The neutral V_C defect (site 2 of 3) in trigonal GeSi3C3Sn (P3m1) (32-atom cell, from the pure elements) was studied in PET-OMAD-S (machine-learned potential), where its formation energy equals -0.59 eV.

trigonal Ga3As2Sb (P3m1) was studied in LAK, where its computed max. energy gap near EF equals 0.223 eV and its computed gap between the highest occupied and lowest unoccupied levels equals 0.223 eV.

A sheet of WMoSe4 (C2/m) (1 layer) was studied in rev-vdW-DF2, where its directionally averaged hole effective mass (harmonic mean) equals 0.552 m_0.

monoclinic ordered CuIn0.5Al0.5O2 (C2/m) was studied in MACE-MPA-0+D3(BJ) (machine-learned potential), where its arithmetic mean of the Voigt and Reuss shear moduli equals 50.60 GPa, its Young's modulus (Voigt–Reuss–Hill average) equals 136.2 GPa, its ν_VRH equals 0.346, its longitudinal sound velocity vl (polycrystalline) equals 6.115 km/s, its polycrystalline shear wave velocity equals 2.967 km/s and its elastic Debye temperature θD equals 433.3 K.

Within WC, the neutral C_i defect in rhombohedral CrAsBr (R3m) (24-atom cell) is found to have a computed gap between the highest occupied and lowest unoccupied levels of 0.016 eV.

Within WC, the neutral V_Nb defect in a sheet of NbS2 (36-atom cell, S-rich) (remark: doubtful: it includes the strain energy of another functional's geometry) is found to have a formation energy of 3.11 eV.

The neutral V_Zr defect in beta-ZrNI (24-atom cell, from the pure elements) was studied in PET-OMat-S+D3(BJ) (machine-learned potential), where its formation energy equals 9.81 eV.

the hexagonal ZrLu2Ba (11-20) surface (P-6m2) (5.2 Å film) was studied in DFT-PBEsol, where its average nearest-neighbour interatomic distance equals 3.240 angstrom, its slab thickness between the outermost nuclei equals 5.169 angstrom and its smallest interatomic separation equals 2.885 angstrom.

The neutral V_Se defect (next to 1 Bi and 2 Sb) in a sheet of BiSbSe2Te (20-atom cell) was studied in DFT-PBE (remark: doubtful), where its electron affinity (EA) equals 4.56 eV.

Within DFT-r2SCAN, mitrofanovite Pt3Te4 (R-3m) is found to have a density of states within about 0.2 eV of the Fermi energy of 0.316 states/eV per atom.

Within DFT (LDA), triclinic Ge3Si12P (P1) (far pair) (remark: doubtful: it includes the strain energy of another functional's geometry) is found to have an E(pair) − E(isolated defects) of -0.001 eV.

rhombohedral ordered Ga0.8Al0.2As (R3m) was studied in DFT-PBEsol, where its a-axis length equals 4.023 angstrom and its length of lattice vector c equals 49.26 angstrom.

In the lab, TiO2 (phase not stated) shows an ionisation energy of 7.3 eV. the brookite TiO2 (010) surface (Pbca) (13.9 Å film) was studied in DFT-PBE, where its valence band maximum below the vacuum level equals 7.73 eV.

In the lab, BiFeO3 (R3c) shows an ordered moment of 4.11 μB (rhombohedrally distorted perovskite, single crystal, for Fe). Within DFT-PBE, rhombohedral BiFeO3 (R3c) is found to have a largest atomic spin magnetic moment of 3.523 Bohr magnetons.

monoclinic Al8C3SiGe2 (Cm) was studied in DFT-PBE, where its mean atomic volume equals 16.2 Å³ per atom.

the rhombohedral Al3Cu2 (10-11) surface (R-3m) (9.8 Å film) was studied in DFT-PBEsol, where its E_vac − EF equals 4.14 eV.

Within PET-OMAD-S (machine-learned potential), GaAlAsBi (R3m) is found to have a mean atomic volume of 27.2 Å³ per atom.

As substituting for Te (site 3 of 6) in BiSb3Te6 (P1) (1 in 18) was studied in r²SCAN+rVV10 (remark: doubtful: it includes the strain energy of another functional's geometry), where its substitution energy equals 0.89 eV.

Within DFT-PBEsol, the (11-20) surface of NiFe (P-6m2) (6.2 Å film) is found to have an E_vac − EF of 4.35 eV.

Within DFT-PBE, the neutral V_Ag defect (next to 8 Ag and 4 In) in tetragonal SnInAg6 (P4/mmm) (32-atom cell) (remark: doubtful) is found to have a density of states within about 0.4 eV of the Fermi energy of 0.319 states/eV per atom.

Within DFT-PBEsol, MnAs (Pnma) is found to have a mean atomic volume of 13.6 Å³ per atom.

Within DFT-PBEsol, a neutral Ge vacancy (next to 1 Mo, 5 Si and 4 W) in WMoGe2Si2 (P4mm) (24-atom cell) is found to have a density of states within about 0.4 eV of the Fermi energy of 0.371 states/eV per atom.

the orthorhombic Al3Zn2 (001) surface (Immm) (21.2 Å film) was studied in optB88-vdW, where its E_vac − EF equals 4.33 eV.

the monoclinic PbGeO3 (001) surface (C2/m) (20.1 Å film) was studied in DFT-PBEsol, where its electron affinity (EA) equals 4.12 eV.

the tetragonal Au2Ti (001) surface (I4/mmm) (8.5 Å film) was studied in DFT-PBE (remark: doubtful), where its surface formation energy equals 1.72 J/m².

CuAl2S4 (R3m) was studied in vdW-DF-cx, where its mean atomic volume equals 18.8 Å³ per atom.

the C54 TiSi2 (001) surface (10.6 Å film) was studied in DFT (LDA), where its density of states within about 0.2 eV of the Fermi energy equals 0.559 states/eV per atom.

tetragonal Zn5AgNi4 (P4/mmm) was studied in DFT (LDA), where its density of states within about 0.4 eV of the Fermi energy equals 0.387 states/eV per atom.

In the lab, Mg (hcp, P63/mmc) shows a vacancy formation energy of 0.79 eV (one of two values listed). Within PET-MAD-S 1.6 (machine-learned potential), the neutral V_Mg defect in hcp Mg (P63/mmc) (36-atom cell, from the pure elements) is found to have a formation energy of 0.93 eV.

Within DFT-r2SCAN, a neutral Si vacancy (10-fold site) in RuPdSi4 (R-3m) (24-atom cell) is found to have a mean outward NN displacement Δr around the defect of 0.003 angstrom and a maximum atomic displacement in the host lattice of 0.228 angstrom.

N substituting for O (site 1 of 3) in Pb2ZrTiO6 (I4mm) (8.33% N) was studied in DFT-PBE, where its net magnetic moment of the simulation cell (spin only) equals 1 Bohr magnetons and its largest atomic spin magnetic moment equals 0.495 Bohr magnetons.

A sheet of HfPtSe4 (C2/m) (1 layer) was studied in PBE+D3(BJ), where its formation enthalpy equals -0.71 eV/atom.